crystal; space group; theory; remark; atomic volume [Å³/atom]; expt.
Ca3Ag3Sb2As; P-62m; WC; -; 23.2; -
orthorhombic Al2In2PAs2Sb; Cmmm, No. 65; DFT-r2SCAN; -; 21.5; -
orthorhombic KCNS; -; r²SCAN+rVV10; -; 20.2; volume = 20.93 Å³/atom (diffraction)
orthorhombic Ba2SrHfTi2O9; Cmmm, No. 65; DFT-r2SCAN; -; 13.1; -
cubic CoCu2; Fm-3m, No. 225; MEAM (force field); -; 14.0; -
monoclinic TeSe; P2, No. 3; vdW-DF2; -; 34.6; -
tetragonal RuNiAl3; I4mm, No. 107; SevenNet-l3i5 (machine-learned potential); -; 13.4; -
cubic B4PN3; P-43m, No. 215; DFT-r2SCAN; -; 7.3; -
Al4HfZrO10; Amm2; DFT-PBEsol; -; 11.1; -
full-Heusler Co2MnGa; -; DFT-PBE; -; 11.6; -
monoclinic CdSiO3; Cm, No. 8; revPBE; doubtful: it relaxed to a cell whose proportions differ from the given one's by over 8%; 12.6; CdSiO3 (P21/c): volume = 12.62 Å³/atom (293 K, diffraction)
rhombohedral Ga2O3; R-3, No. 148; MACE-MPA-0+D3(BJ) (machine-learned potential); -; 10.2; Ga2O3 (C2/m): volume = 10.44 Å³/atom (273 K, diffraction)